Simulation summary

Au₅Pd₆Sb [Immm] by r2SCAN meta-GGA → bulk elastic modulus 157 GPa
LiNpMo2O8 [C2] by r2SCAN+U → μ_0M_s 0.29 T
Ga₅Sc₆Sb [Cmmm], 121Sb Mössbauer spectrum by r2SCAN meta-GGA → isomer shift at Sb nuclei (InSb standard) 0.78 mm/s, Sb quadrupole coupling constant 6.48 mm/s, EFG V_zz (Sb) -14.8 ×10²¹ V/m², η of the EFG at Sb 0.24
SnCuAg₂ [F4̄3m] by r2SCAN meta-GGA → unscreened free-electron (Drude) plasma energy 7.00 eV, lowest bulk plasmon energy 11.76 eV, −ε_1/ε_2 at 633 nm 0.06, solar absorptance at zero transmittance 32 %, daylight transmittance of a 10 nm film 17 %, interband ε_2 averaged over 800–2500 nm 20
C₆H₁₂N₂O₆P₂Zn₂ [P2₁/c] by r2SCAN+rVV10 → cell volume per atom 9.0 Å³ per atom; vs experiment: volume = 9.27 Å³/atom (150 K, diffraction)
C₁₃H₁₄N₄O₄ [P1̄] by r2SCAN+rVV10 → nearest-neighbour spacing d(C–C) 1.38 angstrom
SnPt₂Pd₆ [C2/m] by r2SCAN meta-GGA → mean Bader basin volume V_Bader of Pd 15.1 Å³, mean Bader basin volume V_Bader of Pt 17.2 Å³, mean Bader basin volume V_Bader of Sn 14.2 Å³
RuFeSrGe₂ [I4̄m2] by r2SCAN meta-GGA → μ_0M_s 0.30 T, Fermi-level spin polarization -16 %
Y3Cu5Al6 [Pmmn] by r2SCAN meta-GGA → cell volume per atom 17.1 Å³ per atom
In₆Mg₆Sr [Immm] by r2SCAN meta-GGA → EFG V_zz (Sr) -1.44 ×10²¹ V/m², η of the EFG at Sr 0.75, magnitude of e²qQ/h at the Sr site 10.6 MHz, Sr NQR frequency ν_NQR (highest line) 1.69 MHz
Fe₂V₄Nb₃ [P1̄] by r2SCAN meta-GGA → cell volume per atom 14.5 Å³ per atom
NiGa2SnO6 [R3] by r2SCAN+U → electron band mass 0.26 m₀